DFT results

1. In9 P1 Sn7 Te15 [R-3m]: r2SCAN+rVV10 shear modulus 17 GPa, E 46 GPa
2. Cu2RhSiSe4 [I-42m]: DFT-HSE06 total magnetic moment per atom 0.00 μ_B/atom
3. Hf14 Li7 N18 [P-31m]: DFT-r2SCAN bulk modulus B 199 GPa
4. MgCd2As6O18 [R-3m], (01-12) surface: r2SCAN+rVV10 surface formation energy 1.26 J/m²
5. RaZnAlSbTe2 [P2221]: r2SCAN+D4 bulk modulus B 42 GPa
6. B6 Mo3 Ni20 [Imm2], (011) slab, no spin: DFT-r2SCAN surface formation energy 2.37 J/m²
7. Al5Rh3O12 [R3]: DFT-r2SCAN ρ 5.67 g/cc, E_hull (compound itself excluded from the hull) 51 meV per atom, cohesive energy per atom 5.78 eV atom⁻¹
8. PdPt2RhSe4I2F2 [Pm]: rev-vdW-DF2 V/N 22.3 Å³/atom
9. Al12 C5 S8 [I-4], (101) slab: r2SCAN+rVV10 surface formation energy 1.65 J/m²
10. Li2ZnNi3O8 [P213]: DFT-r2SCAN shear modulus 67 GPa, E 176 GPa
11. C1 La1 O4 Tl1 [P-6m2]: DFT-PBEsol ρ 6.28 g/cc, E_hull (compound itself excluded from the hull) 80 meV per atom
12. InTe (indium monotelluride) [P63/mmc]: r2SCAN+rVV10 V/N 35.6 Å³/atom; vs measured: InTe (Fm-3m): volume = 29.22 Å³/atom (diffraction)
13. rock-salt zirconium nitride [Fm-3m]: DFT-r2SCAN mean surface energy of the equilibrium morphology 1.62 J/m², largest {hkl} Wulff area fraction 93 %, ECS flatness 1, elongation of the equilibrium crystal shape 1, sphericity of the Wulff shape 0.82, formation energy of a 5 nm nanoparticle -1.759 eV atom⁻¹
14. Ge1 Mg1 Na2 O4 [C2221]: DFT-HSE06 V/N 13.7 Å³/atom
15. Bi2Ti2O7 (bismuth pyrotitanate) [P212121]: DFT-r2SCAN total magnetic moment per atom 0.00 μ_B/atom
16. Bi1 Li1 Te2 [R-3m]: r2SCAN+rVV10 calculated smallest valence-to-conduction band separation at the same k-point 1.43 eV
17. Lu1 O3 V1 [Pnma]: DFT-HSE06 calculated smallest valence-to-conduction band separation at the same k-point 2.44 eV, calculated E_gap with SO coupling 2.44 eV
18. GeS (germanium monosulfide) [P42/mnm]: DFT-r2SCAN total magnetic moment per atom 0.00 μ_B/atom
19. Ge3Si5B20 [P1], (1-12) surface: DFT-r2SCAN (remark: may be polar) surface formation energy 2.48 J/m²
20. TiO2 (titanium dioxide) [I4/mmm]: DFT-r2SCAN calculated smallest valence-to-conduction band separation at the same k-point 2.79 eV; vs measured: TiO2 (anatase, I41/amd): smallest direct gap = 3.98 eV (experiment quoted from earlier work)
21. Mn1 O28 Sn2 V8 W1 [P-1]: DFT-r2SCAN V/N 16.1 Å³/atom
22. Ga4 Ge3 O12 [P2/m]: DFT-HSE06 total magnetic moment per atom 0.00 μ_B/atom
23. NbOsIrZn [F-43m]: DFT-r2SCAN bulk modulus B 267 GPa
24. Bi4 Pb1 S7 [P-3m1]: r2SCAN+rVV10 ρ 6.71 g/cc, E_hull (compound itself excluded from the hull) 30 meV per atom, cohesive energy per atom 3.36 eV atom⁻¹; vs measured: Bi4 Pb1 S7 (cannizzarite (bonchevite)): density = 6.8 g/cm³ (micromethod)
25. Ga1 Ni2 Si1 [P21/m], (001) slab, no spin: DFT-PBEsol work function Φ 4.22 eV
26. V5Si3 [I4/mcm], (001) surface: DFT-r2SCAN surface formation energy 2.45 J/m²
27. Ga1 Sb1 Te1 Zn1 [Pmm2]: DFT-r2SCAN electronic part of the relative permittivity at the r²SCAN level 10.90
28. cadmium silicon phosphide chalcopyrite: DFT-r2SCAN calculated smallest valence-to-conduction band separation at the same k-point 1.61 eV; vs measured: smallest direct gap = 2.65 eV (298 K)
29. ordered Sc0.125Al0.875N [Cm]: DFT-r2SCAN ρ 3.30 g/cc, E_hull (compound itself excluded from the hull) 84 meV per atom, cohesive energy per atom 5.83 eV atom⁻¹
30. CuBeAlSiPN5 [C2221], (130) surface: DFT-r2SCAN surface formation energy 2.19 J/m²
31. Ca2 Ge3 O8 [C2/m], neutral O vacancy, O-rich: DFT-r2SCAN energy of formation 4.59 eV
32. KBa3Zn3Al2Si18 [P23], (110) surface: DFT-r2SCAN surface formation energy 0.89 J/m²